the Ba₂Y₂Ge₂O (100) surface (I4/mmm, #139) (film thickness 4.6 Å) was studied in HISS, where its calculated band gap equals 0.2 eV.
Within PET-OMat-S (machine-learned potential), WPd₄ (I4/m, #87) is found to have an energy of formation of -0.1 eV per atom.
A nanosheet of Ti₂PS₂ (R-3m, #166) (1 layer thick) was studied in vdW-DF3-opt2, where its cleavage energy equals 0.4 J/m².
NiAgCu₂ (I4/mmm, #139) was studied in WC, where its density of states within about 0.2 eV of the Fermi level equals 0.477 states/eV per atom and its mean Fermi velocity equals 5.285 10⁵ m/s.
Within hybrid DFT (HSE06), K₃GaH₆ (Fm-3m, #225) is found to have a lattice constant a of 8.546 Å, a density of 2.055 g/cm³, a mean distance to the nearest neighbour of 2.104 Å and a mean distance from K to its 6 nearest neighbours of 2.859 Å.
Within hybrid DFT (HSE06), W2O3I4 (P-1) is found to have a calculated gap between filled and empty levels of 0.000 eV.
Within SCAN+rVV10, the RbBeF₃ (001) surface (P2₁2₁2₁, #19) (film thickness 12.5 Å) (remark: doubtful: it includes the strain energy of another functional's geometry) is found to have a surface energy of 0.2 J/m².
Sc₄Pd₂CuIn (R-3m, #166) was studied in DFT (r2SCAN), where its lattice constant a equals 4.735 Å and its lattice constant c equals 23.16 Å.
RuCo₂PtAl₄ (R-3m, #166) was studied in DFT (r2SCAN), where its density of states within about 0.4 eV of the Fermi level equals 0.415 states/eV per atom.
Within DFT-PBEsol, Sc₄Cr₂MnReC₂Si₄ (P1, #1) is found to have an energy of formation of -0.6 eV per atom.
Within DSH, aluminum tetraoxycarbide (Cmc2₁, #36) is found to have a calculated widest gap near the Fermi level of 6.615 eV and a calculated gap between filled and empty levels of 6.615 eV.
Within DFT (r2SCAN), a substitutional Mo impurity at the Ta site (Mo_Ta) in K₂TaRuO₆ (Fm-3m, #225) (1-in-4 replacement) (remark: not the ground state; doubtful) is found to have a density of states within about 0.4 eV of the Fermi level of 0.156 states/eV per atom, a spin polarisation near the Fermi level of 14.03 %, a net spin moment of the cell of 10.83 μB and a largest spin moment on one atom of 1.855 μB.
SnGe₂Si₃N₈ (Pm, #6) was studied in DFT-PBEsol, where its calculated widest gap near the Fermi level equals 2.472 eV and its calculated gap between filled and empty levels equals 2.472 eV.
D022 TaPd₃ was studied in r2SCAN+D3(BJ)+SOC, where its density of states within about 0.4 eV of the Fermi level equals 0.363 states/eV per atom.
Within DD-r2SCANH, a substitutional Li impurity at the Mg site (Li_Mg) in magnesium sulfate (Pmn2₁, #31) (1-in-4 replacement) is found to have a calculated widest gap near the Fermi level of 7.820 eV, a net spin moment of the cell of 1 μB and a largest spin moment on one atom of 0.502 μB.
Within hybrid DFT (HSE06), Ni substituting for Rh (site 2 of 2) in VRh6Al (P4/mmm) (1 in 24) is found to have a substitution energy of 0.5 eV.
Within DFT-PBEsol, Pd substituting for Ni in Ni3Ga7 (Im-3m) (1 in 12) is found to have a density of states within about 0.4 eV of the Fermi level of 0.258 states/eV per atom.
the Ag₄Cu (110) surface (Pmmm, #47) (film thickness 4.5 Å) was studied in EAM (force field), where its surface energy equals 0.9 J/m².
Within DFT (r2SCAN), a neutral C vacancy (site 1 of 2) in MoCrC2 (P-3m1) (32-atom cell) is found to have a density of states within about 0.4 eV of the Fermi level of 0.510 states/eV per atom.
In₂GaAs₂Sb (I-4m2, #119) was studied in HSEsol, where its calculated smallest direct gap equals 0.173 eV.
Si substituting for Al in HfCu2Al (P63/mmc) (1 in 8) was studied in r2SCAN+SOC, where its substitution energy equals 0.1 eV.
Neutral N in an interstitial position (Nᵢ) in Nb₃W₃Mo₂ (Immm, #71) (supercell of 32 atoms) was studied in DFT (r2SCAN), where its density of states within about 0.4 eV of the Fermi level equals 0.466 states/eV per atom.
Within DFT-PBEsol, ScTiTaO₆ (P4₂nm, #102) is found to have a calculated band gap of 2.3 eV.
A substitutional Sn impurity at the Si site (Sn_Si) in ZrNi₂Si₂ (I4/mmm, #139) (1-in-10 replacement) was studied in PET-OMat-S (machine-learned potential), where its substitution energy equals 1.9 eV.
Within DFT (r2SCAN), FePdNi₄ (C2/m, #12) is found to have a shortest distance between two atoms of 2.461 Å.
Within hybrid DFT (HSE06), the YGa₃Al₂ (11-20) surface (P-3m1, #164) (film thickness 6.8 Å) is found to have a work function of 3.8 eV.
Within hybrid DFT (HSE06), a substitutional In impurity at the Ga site (In_Ga) in gallium tantalate (Pbcn, #60) (1-in-8 replacement) is found to have a calculated widest gap near the Fermi level of 4.697 eV and a calculated gap between filled and empty levels of 4.697 eV. Experimentally, undoped GaTaO4 (P2/c) has a band gap of 4.61 eV (powder, diffuse reflectance).
Within rVV10, a nanosheet of In₂SSe₂ (C2/m, #12) (1 layer thick) is found to have an energy of formation of -0.4 eV per atom.
Within DFT-PBEsol, NaSiGe₅ (Cmc2₁, #36) (remark: doubtful: the cell and its end members may not have kept one structure) is found to have an energy of mixing from NaSi6 and NaGe6 in the Cmcm structure of 10.21 meV/atom.
Within PET-OMat-S (machine-learned potential), a neutral Cl vacancy in Cs2SnCl6 (P-3m1) (27-atom cell, from the pure elements) is found to have a defect formation energy of 2.1 eV.
YNiGa₂ (Cmcm, #63) was studied in HISS, where its bulk modulus equals 102 GPa.
The (10-10) surface of CoGa2Al6 (P-62m) (5.9 Å film) was studied in HSE03, where its calculated band gap equals 0.0 eV.